Q: What does BLYP give for YNi4Ge (Cmmm)?
A: The density of states within about 0.4 eV of the Fermi level is 0.657 states/eV per atom.

Task: estimate the r2SCAN+rVV10 result for BaAg2GeSi (Fmm2).
Answer: density of states within about 0.4 eV of the Fermi level 0.357 states/eV per atom

Q: What does r2SCAN give for Hf2Zr3NbN6 (P-62m)?
A: The density of states within about 0.4 eV of the Fermi level is 0.315 states/eV per atom.

Q: What does HSE06 give for HfNb5C3N3 (P3m1)?
A: The density of states within about 0.4 eV of the Fermi level is 0.242 states/eV per atom.

Q: What does AM05 give for MoSe2 (molybdenum diselenide) (Pa-3)?
A: The density of states within about 0.4 eV of the Fermi level is 0.705 states/eV per atom, the spin polarisation near the Fermi level is -8.10 % and the largest spin moment on one atom is 1.560 μB.

Task: estimate the LDA result for beta-AgMgSb.
Answer: density of states within about 0.4 eV of the Fermi level 0.344 states/eV per atom

Q: What does r2SCAN+SOC give for 1T-chromium disulfide?
A: The density of states within about 0.4 eV of the Fermi level is 0.535 states/eV per atom, the largest spin moment on one atom is 2.686 μB and the largest orbital moment on one atom, in size is 0.024 μB.

Q: What does optB86b-vdW give for Mn3Pt (Pm-3m)?
A: The density of states within about 0.4 eV of the Fermi level is 1.373 states/eV per atom, the spin polarisation near the Fermi level is 10.76 % and the largest spin moment on one atom is 0.625 μB.
In experiments on it, the ordered moment is 3 μB (for Mn, give or take 0.3, at 77 K, by neutron diffraction, on a powder).